First-principles data

According to GW (G₀W₀@LDA), O3PbTi in R3m has a theoretical min. direct gap of 3.679 eV. At the HSE level, AlGaN3Sc in Imm2 shows a theoretical min. direct gap of 3.334 eV. According to GGA-PBE, O6SnSr2Ti in Pmm2 has a theoretical min. direct gap of 2.807 eV. At the GGA-PBE level, CuGaO4Si in Cc (under biaxial strain of +3% in the (001) plane) shows a theoretical min. direct gap of 1.041 eV. At the DFT-LDA level, ordered MgSe0.5Te0.5 in R3m shows a theoretical min. direct gap of 1.676 eV. According to GLLB-SC, AsS3Tl3 in R3m (sheared by +6.75% between the [0001] and [11-20] axes) has a theoretical min. direct gap of 1.704 eV. As measured, MgN2Si (Pna21) has a smallest direct gap of 6.35 eV (film, optical transmittance). At the HSE03 level, MgN2Si in R3m shows a theoretical min. direct gap of 2.836 eV. According to HSE03, ilmenite-type O3SiZn has a theoretical min. direct gap of 5.810 eV.